| formula | space group | functional | cell volume per atom [Å3/atom] | experiment |
|---|---|---|---|---|
| LuCo₃B₂ | #191 | DFT (PBEsol) | 10.3 | volume 10.77 Å³/atom (diffraction) |
| Ba₂CaHf₃O₉ | #38 | SevenNet-l3i5 (machine-learned potential) | 14.5 | - |
| CrMnAs2 | Pmc21 | SevenNet-l3i5 (machine-learned potential) | 14.6 | - |
| SnGeCSi5 | Amm2 | PET-OMat-S (machine-learned potential) | 18.5 | - |
| Li2ScBiS4 | C2/m | DFT (PBEsol) | 19.1 | - |
| AuCuSnBi | #156 | PET-MAD-S 1.6 (machine-learned potential) | 22.1 | - |
| AgCuS (silver copper sulfide) | #63 | DFT (r2SCAN) | 18.3 | volume 18.00 Å³/atom (diffraction) |
| Na3Bi | Fm-3m | DFT (PBEsol) | 27.4 | - |
| B20 MnSi | P213 | DFT (PBE) | 11.5 | volume 11.82 Å³/atom (diffraction) |
| WSiC₂ | #186 | PET-MAD-S 1.6 (machine-learned potential) | 11.4 | - |
| CdZn4SSe4 | Imm2 | DFT (PBE) | 24.0 | - |
| ordered ZrSn₀.₅Ge₀.₅SiN₄ | #6 | PET-OMat-S (machine-learned potential) | 14.1 | - |
| zinc-blende hafnium carbide | - | PET-OMAD-S+D3(BJ) (machine-learned potential) | 15.3 | - |
| K₂PdAs₂ | #63 | DFT (PBE) | 29.3 | - |
| TaPbSe₂ | #187 | DFT (PBE) | 24.9 | volume 23.96 Å³/atom (diffraction) |
| ordered W₀.₅Mo₀.₅O₃ | #38 | MACE-MPA-0 (machine-learned potential) | 14.6 | - |
| CuAu-ordered In₀.₅Ga₀.₅Sb | - | DFT-LDA | 30.4 | - |
| TiSi₃C₄ | #156 | DFT (PBEsol) | 11.0 | - |
| Al₃N₂P | #44 | DFT (PBE) | 13.3 | - |
| ordered Pb₂SnSe₂Te₀.₅S₀.₅ | #38 | DFT (PBEsol) | 28.3 | - |
| YGaAlN₃ | #8 | MACE-MPA-0+D3(BJ) (machine-learned potential) | 12.7 | - |
| ordered Hf₀.₂₅Zr₀.₂₅Ti₀.₅O₂ | #3 | BLYP | 13.5 | - |
| Nb4AsP3 | C2 | SevenNet-l3i5 (machine-learned potential) | 16.6 | - |
| MoSeTe | #186 | DFT-LDA | 22.0 | - |